Ba2PbSnO6 in P4/mmm, biaxial ε_∥ = +1%, (001) plane by DFT-r2SCAN -> strain energy per atom 2.349 meV/atom, avg. in-plane stress (+ = tension) 2.783 GPa
GeBiSbTe4, sheet by WC -> m_e* 0.09 m0
NbVO5 in Cm, biaxial ε_∥ = -2.4%, (001) plane by DFT-PBEsol -> atomic volume 12.7 A^3/atom
ordered SnS0.5Se0.5 in P4/mmm by DFT-PBEsol (remark: without LO-TO splitting) -> maximum zone-center phonon frequency (no LO-TO splitting) 99 1/cm
Mg4HfTiSe8 in P2221 by MACE-MPA-0+D3(BJ) (machine-learned potential) -> atomic volume 23.8 A^3/atom
CaCdBiF in P4/nmm by PET-MAD-S 1.6 (machine-learned potential) -> bulk modulus B_0 47 GPa
HfOS in P213, -0.75% biaxial strain in the (001) plane by PBE0@PBE -> calculated smallest valence-to-conduction band gap at the same k-point 5.544 eV
FeNiTi2O6 in R3, biaxial ε_∥ = -2%, (0001) plane by DFT-PBE -> perpendicular strain ε_⊥ along the (0001) normal 2.400 %
alpha-quartz silicon dioxide, pressurized to 1.5 GPa by PBE0+D4 -> calculated smallest valence-to-conduction band gap at the same k-point 8.821 eV [experimental value: SiO2 (P42/mnm) at ambient pressure: optical gap = 8.75 eV (single crystal, 290 K, optical absorption threshold)]
KCdSb in P4/nmm, biaxial ε_∥ = +3%, (001) plane by DFT-PBEsol -> lattice parameter a 4.931 Å, lattice constant c 7.968 Å, mass per unit volume 4.684 g/cm³, mean nearest-neighbour distance 3.192 Å, min. Sb–1NN distance 2.972 Å, maximum first-shell Sb–neighbour separation r_max 2.972 Å [experimental value: unstrained KCdSb (tetragonal, P4/nmm): a = 4.778, c = 8.277 Å (powder XRD)]
TeO2 in P212121 by DFT-PBE (remark: doubtful: it relaxed to a cell whose proportions differ from the given one's by over 8%) -> relative energy E_rel (reference: P41212 structure) 14.57 meV/atom
Pt3SSe3Te2 in P3m1, biaxial ε_∥ = +1%, (0001) plane by PBE+D3(BJ) -> lattice parameter a 3.882 Å, lattice constant c 14.42 Å, mass per unit volume 9.789 g/cm³, mean nearest-neighbour distance 2.567 Å, min. Te–1NN distance 2.627 Å, maximum first-shell Te–neighbour separation r_max 2.638 Å
Cs2Al2SO3 in R-3m, biaxial ε_∥ = +1.5%, (0001) plane by DFT (LDA) -> harmonic mean of the directional hole effective masses 1.786 m0
CuScSiO4 in I2_12_12_1, pressurized to 3 GPa by DFT-r2SCAN -> atomic volume 11.2 A^3/atom
Ga3AlN3Sb in P3m1 by PET-OMAD-S (machine-learned potential) -> atomic volume 14.5 A^3/atom
MoSeTe in R3m by PBE+D3(BJ) -> atomic volume 21.8 A^3/atom
Y3PbC in Pm-3m by DFT-PBE -> electronic density of states near the Fermi level (within about 0.2 eV) 0.468 states/eV per atom, isotropic shear modulus μ (Hill approximation) 59.27 GPa, aggregate Young's modulus Y (VRH) 141.8 GPa, elastic stiffness c11 168.1 GPa, elastic stiffness c12 32.73 GPa, elastic stiffness c44 54.23 GPa
Nb2CN in Pm, biaxial ε_∥ = -2%, (100) plane by CHGNet 0.3.0 (machine-learned potential) -> atomic volume 11.2 A^3/atom
Hf3Nb2C5 in R-3m, pressurized to 10 GPa by PET-OMAD-S (machine-learned potential) -> atomic volume 11.3 A^3/atom
GdAlO3 in R-3c, +3% uniaxial strain along [1-100] by DFT-HSE06 (remark: doubtful: the cells may differ in a second way, such as a distortion that only some of them made, so their differences needn't come from the stated change) -> calculated band gap 6.08 eV [experimental value: unstrained GdAlO3 (Pnma): optical gap = 7.08 eV (host exciton energy)]
TiSn2Se6 in R-3 by vdW-DF2 -> atomic volume 28.6 A^3/atom
ordered Ni2Ge0.5Si0.5 in Pmn2_1, uniaxial strain ∥ [010]: +2% by PET-MAD-S 1.6 (machine-learned potential) -> strain energy per atom 1.252 meV/atom, uniaxial normal stress (compression negative) 1.762 GPa
VNiGeSi in Pmn21 by DFT-PBEsol -> atomic volume 12.6 A^3/atom
CdS in P63mc by DFT-r2SCAN -> atomic volume 25.4 A^3/atom [experimental value: CdS (F-43m): volume = 24.81 Å³/atom (diffraction)]
LiAgIn2Te4 in I-4 by DFT-PBEsol -> atomic volume 32.7 A^3/atom
Ge2Si in I-4m2, biaxial ε_∥ = +2%, (110) plane by rev-vdW-DF2 (remark: without LO-TO splitting) -> maximum zone-center phonon frequency (no LO-TO splitting) 380 1/cm
Al4P2AsSb in Cm, +3% uniaxial strain along [010] by DFT-PBE -> maximum first-shell Sb–neighbour separation r_max 2.661 Å, mean transverse normal strain -0.739 %
Ta3WC2 in P3m1 by DFT-r2SCAN -> electronic density of states near the Fermi level (within about 0.4 eV) 0.301 states/eV per atom
Hf4CNS2 in P312 by vdW-DF (remark: doubtful: it includes the strain energy of another functional's geometry) -> relative energy vs. P-3m1 ordering -13.22 meV/atom
Fe3Ir4Ni2Si3 in P-3m1 by DFT (LDA) -> spin polarization near E_F -44.68 %, maximum spin magnetic moment on a single atom 2.721 Bohr magnetons
GaSn3 in Fm-3m by DFT-PBE -> mass per unit volume 6.847 g/cm³, mean nearest-neighbour distance 3.225 Å, lattice parameter a 7.448 Å, average distance from the Sn site to its 8 nearest neighbors 3.225 Å
InGa3S4 in P3m1 by PBE+D3(BJ) -> m_e* 0.18 m0